Simulation summary

1. corundum-type V2O3: HSE06 (remark: doubtful) theoretical bandgap 0.71 eV; vs measured: V2O3 (phase not stated): band gap 0.66 eV (70 K)
2. monoclinic MoPAs(110) slab [No. 12], slab thickness = 5.9 Å: HSE12 DOS within ~0.2 eV of E_F 0.289 states/eV per atom
3. orthorhombic Sr2Zn3InAl4 [No. 21], nickel at the zinc position (Ni_Zn) (4-fold site), sublattice concentration 1/9: PBEsol DOS within ~0.4 eV of E_F 0.359 states/eV per atom
4. kesterite Cu2ZnGeS4, sodium at the zinc position (Na_Zn), sublattice concentration 1/4: HSE06 theoretical largest spacing between adjacent energy levels near the Fermi level 1.978 eV, theoretical E_LUMO − E_HOMO 0.000 eV; vs measured: undoped Cu2ZnGeS4 (I-4): band gap 2.25 eV (single crystal, spectroscopic ellipsometry at room temperature)